Calculated properties

Q: What does PBE give for Ti₂ZrHfSi₈ (Cm, no. 8) (external pressure of 6 GPa)?
A: The cell volume per atom is 15 A^3/atom.

Q: What does WC give for MoNiBa₂Se₆ (Fm3̄m, no. 225) (remark: doubtful)?
A: The largest on-site spin moment is 0.666 Bohr magnetons.

Task: estimate the PET-OMat-S (machine-learned potential) result for ScAuF₄ (Cmmm, no. 65) (external pressure of 1 GPa).
Answer: cell volume per atom 17 A^3/atom

Task: estimate the PET-MAD-S 1.6 (machine-learned potential) result for Al₃Ga₂InN₆ (Cm, no. 8).
Answer: formation enthalpy -1.0 eV per atom

Task: estimate the r2SCAN result for a 2D sheet of CoCl₂ (+1.2% in-plane biaxial strain).
Answer: electron affinity χ 5.4 eV

Task: estimate the WC result for orthorhombic Ni₂Ge.
Answer: density of states within about 0.4 eV of the Fermi energy 0.494 states/eV per atom

Q: What does SevenNet-0 (machine-learned potential) give for CoMnBa₂O₆ (P4/mmm, no. 123)?
A: The cell volume per atom is 13 A^3/atom.

Task: estimate the r2SCAN result for SnSb (F-43m) (remark: doubtful).
Answer: energy per atom referenced to the P6/mmm structure 73.14 meV per atom

Q: What does r2SCAN give for TaSi₂C₃ (P3m1, no. 156) ((0001)-plane biaxial strain: +1%, cell clamped out of plane)?
A: The density of states within about 0.2 eV of the Fermi energy is 0.329 states/eV per atom.

Experimentally, unstrained HfO2 (P21/c) has a volume of 11.53 Å³/atom (diffraction).
Q: What does PET-OMAD-S (machine-learned potential) give for HfO₂ (Pca2₁, no. 29) (-0.75% equibiaxial strain in (001))?
A: The cell volume per atom is 11 A^3/atom.

Task: estimate the LAK result for InScN₂ (P4/mmm, no. 123) (+0.5% uniaxial deformation along [110]).
Answer: calculated band gap E_g 1.2 eV

Q: What does rev-vdW-DF2 give for Ge₂In₂O₅ (P3̄m1, no. 164) (same cell size and shape as Ge₂Ga₂O₅)?
A: The calculated smallest valence-to-conduction band gap at the same k-point is 0.810 eV.

Q: What does PBE give for Pb2CuO3 (Immm)?
A: The formation enthalpy is -0.8 eV per atom.

In experiments on La2O3 (Ia-3), the volume is 18.62 Å³/atom (diffraction).
Task: estimate the PET-MAD-S 1.6 (machine-learned potential) result for La₂O₃ (P3̄m1, no. 164).
Answer: cell volume per atom 16 A^3/atom

Task: estimate the r2SCAN result for CuNaAs (P6₃/mmc, no. 194).
Answer: density of states within about 0.2 eV of the Fermi energy 0.652 states/eV per atom

Q: What does PBE give for Pb₃Se₂Te (Immm, no. 71) (-2.4% uniaxial deformation along [010])?
A: The cell volume per atom is 31 A^3/atom.